GW (G₀W₀@HSE06) run on cubic antiperovskite Ca₃SiO finished: calculated min. direct gap = 0.82 eV, quasiparticle weight at the valence band maximum = 0.73, Z_CBM = 0.74; vs measured: Ca3SiO (Pnma): band gap = 0.87 eV (powder, diffuse reflectance)
r²SCAN+rVV10 run on Rb₂AgVSe₄ in Fddd finished: energy separation between the two highest valence bands = 0.00 eV